Computed values

Calculations on SbCH3Cl2 (P21/m) with r²SCAN+D4 yield a crystallographic density D_x of 2.78 g/cc. Calculations on NbVC2 (#166) with r2SCAN meta-GGA yield a crystallographic density D_x of 6.89 g/cc, an E_hull (compound itself excluded from the hull) of 84 meV per atom, a cohesive energy (E_coh) of 7.12 eV per atom and an electronic density of states at the Fermi level N(E_F) of 0.40 per eV per atom. Calculations on Ti2SnS5 (#11) with r²SCAN+rVV10 yield a magnetic moment of 0.00 μB per atom. With HSE06 hybrid DFT, we obtain for TlLu6Sc5O18 (#7) a formation energy of -3.38 eV per atom. Calculations on NaCrS2 (#227) with r²SCAN+rVV10 yield a formation energy of -1.25 eV per atom. With r²SCAN+rVV10, we obtain for Ba2YAlSe5 (P-1) a crystallographic density D_x of 4.97 g/cc and a cohesive energy (E_coh) of 4.94 eV per atom. When Rb3TlF6 (I4/mmm) is measured, the volume is 20.11 Å³/atom (diffraction). With PBE0, we obtain for Rb3TlF6 (#139) a volume of 23.5 A^3/atom. Calculations on BeB2O4 (I-4) with r2SCAN meta-GGA yield a formation energy of -2.64 eV per atom. In the lab, RbLaO2 (R-3m) shows a volume of 19.82 Å³/atom (diffraction). With r2SCAN meta-GGA, we obtain for RbLaO2 (#166) a volume of 19.8 A^3/atom. Calculations on CsCuSe (R-3c) with r²SCAN+rVV10 yield a magnetic moment of 0.00 μB per atom. As measured, Be2SiO4 (R-3) has a volume of 8.82 Å³/atom (diffraction). With DFT (PBE), we obtain for Be2SiO4 (I-4) a volume of 8.8 A^3/atom. As measured, CoCl2 (hexagonal, R-3m) has a formation enthalpy of -312.5 kJ/mol (298 K). With r²SCAN+rVV10, we obtain for CoCl2 (#61) a formation energy of -0.75 eV per atom.